Computed values

intermetallic Co3NiCu4 (No. 5) by DFT (PBEsol) → calculated band-gap energy 0.00 eV
SnSeTe, 2D sheet by PBEsol+SOC → density of states within about 0.2 eV of the Fermi energy 0.358 states/eV per atom
GeSn4 (R-3m) by DFT (LDA) → volume per atom 31.9 A^3/atom
ordered W0.5Mo0.5O3, 2D sheet, ε_biax = +0.75% in plane by DFT (r2SCAN) (remark: doubtful) → electron affinity χ 7.97 eV
Ta3Nb2N5 (Amm2), -1% biaxial strain in the (001) plane by DFT (r2SCAN) → maximum first-shell bond length around niobium 2.248 Å, εzz (z normal to the (001) plane) 0.552 %
Ag5Cl4Br (I4/mmm) by PBEsol0 → calculated minimum direct energy gap 4.444 eV
orthorhombic TiNiSi (Pnma), +3% uniaxial strain along [010] by DFT (PBE) → maximum first-shell bond length around silicon 2.667 Å, avg. transverse strain εT -0.860 %
indium selenide (InSe) (No. 194) by DFT (PBE) → volume per atom 26.2 A^3/atom
LiBiO2 (P4mm), +4.5% biaxial strain in the (100) plane, other dimensions held by PBE+D3(BJ) → ΔE vs. the undeformed cell 13.27 meV atom⁻¹, average of the two in-plane principal stresses (tension taken as positive) 3.433 GPa
ordered GeS0.5Se0.5 (No. 38) by DFT (LDA) → average electron effective mass 0.24 m₀
Ag2TaNbO6 (R3) by SevenNet-l3i5 (machine-learned potential) → elastic constant C44 17.30 GPa, Poisson's ratio νH in the Hill approximation 0.418, polycrystalline longitudinal elastic wave velocity vl 4.536 km/s, transverse elastic wave velocity in the polycrystal 1.698 km/s, elastic Debye temperature θD 246.1 K
Sb2SSeI2, 2D sheet, ε_biax = -1.5% in plane by PBE+D3 → calculated minimum direct energy gap 1.798 eV
Ga2AlAs3 (Imm2) by SevenNet-l3i5 (machine-learned potential) (remark: without LO-TO splitting) → top zone-centre optical mode 327 cm^-1
barium arsenide (BaAs2) (No. 191) by DFT (PBE) → ΔEf -0.77 eV per atom
intermetallic FePtPdNi (No. 47), under biaxial strain of -2.4% in the (100) plane by PET-OMat-S (machine-learned potential) → ΔE vs. the undeformed cell 6.217 meV atom⁻¹, average of the two in-plane principal stresses (tension taken as positive) -2.730 GPa
MgCuP (P-62m) by PET-OMat-S (machine-learned potential) → volume per atom 14.9 A^3/atom
MgGeO2 (Amm2) by PBE+D3(BJ) → volume per atom 11.6 A^3/atom
rutile-type ZrO2 by GW (G0W0 from LDA) → calculated band-gap energy 5.21 eV [experiment: ZrO2 (phase not stated): band gap 5.6 eV (nominal reported gap)]
intermetallic NiAg (No. 123) by TPSS → density of states within about 0.2 eV of the Fermi energy 1.093 states/eV per atom, ⟨vF⟩ 3.149 10⁵ m/s, spin polarisation in the vicinity of the Fermi level -58.24 %, largest local magnetic moment (spin contribution) 0.331 μB
potassium lanthanum hafnium oxide (KLaHf2O6) (No. 38) by DFT (r2SCAN) → length of lattice vector a 8.237 Å, b-axis lattice constant 5.768 Å, c 5.782 Å, density ρ 7.629 g/cm^3, mean nearest-neighbour distance 2.188 Å
TaSiC2 (No. 156) by DFT (PBEsol) → density of states within about 0.4 eV of the Fermi energy 0.357 states/eV per atom
Ba2PbP2 (Cmc21) by DFT (PBEsol) (remark: doubtful: the gap is so narrow that the bands may be inverted) → average electron effective mass 0.35 m₀
copper chromium manganese oxide (Cu4CrMn3O8) (No. 166) by PBE+U → length of lattice vector a 3.121 Å, c 68.48 Å
tetragonal NbNaO3 (No. 127) by DFT (r2SCAN) (remark: doubtful: it includes the strain energy of another functional's geometry) → ΔEf -2.64 eV per atom [experiment: NbNaO3 (Pbcm): formation enthalpy -1315.9 kJ/mol (298 K)]
AgIn (C2/m) by DFT (r2SCAN) → density of states within about 0.2 eV of the Fermi energy 0.303 states/eV per atom, ⟨vF⟩ 12.73 10⁵ m/s
ordered Mg0.5Zn0.5O (No. 123), -2.4% strain applied along the [110] axis by vdW-DF-cx → ΔE vs. the undeformed cell 4.032 meV atom⁻¹, uniaxial stress (tension positive) -5.767 GPa
lithium indium oxide (LiInO2) (No. 129), under biaxial strain of -0.75% in the (001) plane by PBE+D3(BJ) → εzz (z normal to the (001) plane) 0.503 %
6R-CaGe2 (R-3m) by DFT (LDA) → volume per atom 22.2 A^3/atom
Ga4AsPSb2 (No. 6) by hybrid DFT (HSE06) → calculated minimum direct energy gap 0.425 eV
strontium tin telluride (SrSnTe3) (No. 194) by DFT (LDA) → density of states within about 0.2 eV of the Fermi energy 0.699 states/eV per atom
ZrBr (R-3m) by PBE+D3(BJ) → volume per atom 24.6 A^3/atom [experiment: volume 24.86 Å³/atom (diffraction)]
paraelectric NbLiO3, under biaxial strain of -3% in the (0001) plane by DFT (PBEsol) → length of lattice vector a 5.024 Å, c 13.98 Å, density ρ 4.822 g/cm^3, mean nearest-neighbour distance 1.890 Å, minimum first-shell distance around Li 1.871 Å, maximum first-shell bond length around lithium 1.871 Å [experiment: unstrained NbLiO3 (R-3c): a = 5.138, c = 13.499 Å (diffraction); unstrained NbLiO3 (trigonal 3m, R3c): density 4.64 g/cm³ (single crystal)]